Computed values

Task: estimate the HSE06+D3 result for AsITe [P2$_{1}$/m].
Answer: volume 33 Å³/atom

Task: estimate the LDA result for RuSi (ruthenium monosilicide) [Fm$\bar{3}$m].
Answer: computed band gap 0.0 eV
In experiments on RuSi (P213), the band gap is 0.26 eV (electrical transport).

Q: What does HSE06+D3 give for Br$_{2}$C$_{4}$F$_{6}$Te [C2/c] (under 6 GPa pressure)?
A: The lattice constant a is 8.843 Å, the lattice constant b is 9.793 Å, the lattice constant c is 8.846 Å, the density is 4.015 g/cm³, the mean distance to the nearest neighbour is 1.576 Å and the shortest distance from F to its first shell of neighbours is 1.305 Å.

Q: What does GGA-PBEsol give for Hf8In [I4/mmm]?
A: The computed band gap is 0.0 eV.

Q: What does HSEsol give for Au$_{6}$Si [R$\bar{3}$m]?
A: The volume is 17 Å³/atom.

Q: What does revTPSS give for Fe$_{2}$Mn$_{3}$Pt [P$\bar{3}$m1] (-2.4% (0001) biaxial strain)?
A: The net magnetic moment is 1.8 μB/atom.

Q: What does MACE-MPA-0+D3(BJ) (machine-learned potential) give for Sb2Se2Te [R-3m] (-2% uniaxial strain along [11-20])?
A: The energy relative to the unstrained cell is 1.370 meV/atom and the uniaxial stress, positive in tension is -0.789 GPa.

Q: What does BEEF-vdW give for C$_{4}$TaTiW$_{2}$ [P2/m]?
A: The density of states within about 0.2 eV of the Fermi level is 0.365 states/eV per atom.

Q: What does r²SCAN+D3(BJ) give for GeS$_{2}$Se$_{2}$Sn [Cm] (+2% (100) biaxial strain)?
A: The computed band gap is 0.7 eV.

Q: What does GFN1-xTB (tight binding) give for Al$_{6}$AsP$_{5}$ [Cm] (uniaxial ε_[001] = +2%, ε$_{⊥}$ = 0)?
A: The energy relative to the unstrained cell is 3.226 meV/atom and the uniaxial stress, positive in tension is 2.334 GPa.

Q: What does PBEsol+D3 give for Au2I4BrCl [Pm]?
A: The formation energy is -0.3 eV/atom.

Task: estimate the MACE-MPA-0 (machine-learned potential) result for Co$_{2}$MnNi$_{4}$Pt [P4/mmm].
Answer: lowest optical phonon at the zone centre (negative if imaginary) 116.2 cm⁻¹

Q: What does GGA-PBEsol give for In2AlPAs2 [Pm] (on the lattice of In2GaPAs2)?
A: The mean electron effective mass is 0.04 m_e.

Q: What does HSE give for Sr5Bi2OTe [P4/mmm] (on the lattice of Sr5Bi2OSe)?
A: The elastic constant C33 is 89.41 GPa, the elastic constant C44 is 18.75 GPa, the Poisson's ratio (Hill average) is 0.256, the longitudinal speed of sound in a polycrystal is 3.739 km/s, the transverse speed of sound in a polycrystal is 2.142 km/s and the elastic Debye temperature is 222.8 K.

Task: estimate the GFN1-xTB (tight binding) result for rutile titania [P4$_{2}$/mnm].
Answer: volume 9 Å³/atom
Experimentally, it has a volume of 10.39 Å³/atom (300 K, diffraction).

Task: estimate the PET-OMat-S (machine-learned potential) result for AsB$_{3}$InP$_{3}$ [Cm] (+1% (001) biaxial strain).
Answer: energy relative to the unstrained cell 1.812 meV/atom and mean in-plane stress, positive in tension 1.838 GPa

Q: What does HSE give for Ca2Ta2O7 [Fd-3m] (-2% biaxial strain in the (001) plane)?
A: The density is 6.641 g/cm³, the mean distance to the nearest neighbour is 2.035 Å, the shortest distance from Ta to its first shell of neighbours is 1.949 Å, the longest distance from Ta to its first shell of neighbours is 1.967 Å and the strain normal to the (001) plane is 1.410 %.

Task: estimate the GFN1-xTB (tight binding) result for B6N5Sb [Cm].
Answer: density of states within about 0.4 eV of the Fermi level 0.167 states/eV per atom

Q: What does optB88-vdW give for SrCaV2O7 [C2] (on the lattice of CaCdV2O7)?
A: The computed band gap is 3.4 eV.

Task: estimate the HSE result for Al8AsP3Sb4 [C2].
Answer: computed band gap 1.8 eV

Task: estimate the TM result for FeRh$_{3}$ [P6$_{3}$/mmc] (remark: not the ground state).
Answer: computed band gap 0.0 eV

Task: estimate the M06-SX result for Cu7Cd [Fm-3m].
Answer: computed band gap 0.0 eV

Q: What does GGA-PBEsol give for MnNi$_{2}$Sb [Pm$\bar{3}$m] (-1.2% (001) biaxial strain)?
A: The volume is 14 Å³/atom.
In the lab, unstrained MnNi2Sb (Fm-3m) shows a volume of 13.50 Å³/atom (diffraction).

Task: estimate the HSE result for BiLaNi [P6$_{3}$/mmc].
Answer: computed band gap 0.0 eV